In experiments on NNbO (P21/c), the band gap is 2.1 eV (film). PBE0@PBE gives a (001)-oriented surface of baddeleyite-type NNbO in P2$_{1}$/c, no. 14 (7.6 Å slab) a computed electronic band gap of 3.65 eV.
Measurements on NbN (P-6m2) find a = 2.94, c = 2.79 Å (diffraction). Measurements on NbN (NaCl type, Fm-3m) find a density of 8.4 g/cm³. LDA gives WC-type NbN in P-6m2 a lattice parameter a of 2.921 Å, a c lattice constant of 2.841 Å, a D$_{calc}$ of 8.459 g cm⁻³, a mean nearest-neighbour (NN) spacing of 2.205 Å and a shortest interatomic distance of 2.205 Å.
rSCAN gives neutral molybdenum on the tungsten site ($\mathrm{Mo_{W}}$) (site 1 of 2) in orthorhombic MoNbSe$_{8}$W$_{2}$ in Pmm2, no. 25 (24-atom cell, chemical potentials of the pure elements) (remark: doubtful: it includes the strain energy of another functional's geometry) an E$_{f}$ of -0.40 eV.
PET-OMAD-S (machine-learned potential) gives orthorhombic Cd$_{3}$Nb$_{2}$P$_{2}$Sb$_{2}$ in Cmm2, no. 35 a formation enthalpy of 0.05 eV per atom.